formula	space group	case	method	remark	result	experiment
orthorhombic W3CrSi8	C222	-	r2SCAN	-	theoretical bandgap energy 0.00 eV	-
rhombohedral ZnCd6S7	R3m	-	rev-vdW-DF2	-	theoretical bandgap energy 0.93 eV	-
orthorhombic ordered HgS0.25Se0.75	Pmmm	-	LDA	doubtful: it includes the strain energy of another functional's geometry	ΔH_f -0.15 eV/atom	-
rhombohedral InNi3Mg2	R-3m	-	PET-OMat-S (machine-learned potential)	-	lowest optical phonon frequency at Γ (imaginary shown as negative) 80.35 cm^-1	-
orthorhombic tin monosulfide	Pnma	-	AM05	-	mean atomic volume 23.9 Å3/atom	volume = 24.31 Å³/atom (diffraction)
orthorhombic cobalt digermanide (CoGe2)	Cmce	+1.5% (100) biaxial strain	PBEsol	-	lowest optical phonon frequency at Γ (imaginary shown as negative) 109.5 cm^-1	-
triclinic Hf3Se3S2Te	P1	-	HSE06	-	theoretical bandgap energy 1.09 eV	-
alpha-germanium nitride	-	-	LDA	-	mean atomic volume 12.0 Å3/atom	-
cubic perovskite strontium ferrate(IV)	Pm-3m	-	PET-OMat-S (machine-learned potential)	-	mean atomic volume 11.9 Å3/atom	-
Cs2TeI3Cl3	Fmm2	-	mBJ	-	directionally averaged hole effective mass (harmonic mean) 1.457 m₀	-
monoclinic CdAg2GeTe2Se2	C2	-	optPBE-vdW	-	ΔH_f -0.21 eV/atom	-
triclinic PbSnGe2Si8	P1	-	HSE06	-	mean atomic volume 22.9 Å3/atom	-
tetragonal ordered BaAl2Si1.5Ge0.5	P-4m2	-	PBEsol	-	electrical resistivity at 300 K 20.9 micro-ohm cm	-
Mg3HgTe4	Cmmm	-	SevenNet-l3i5 (machine-learned potential)	-	lowest optical phonon frequency at Γ (imaginary shown as negative) 14.13 cm^-1	-
AlB2-type chromium diboride	-	-	LDA	-	mean atomic volume 7.2 Å3/atom	volume = 7.82 Å³/atom (diffraction)
tetragonal Al2GaIn3As6	P-4m2	-	PBEsol+D3(BJ)	doubtful: it includes the strain energy of another functional's geometry	ΔH_f -0.21 eV/atom	-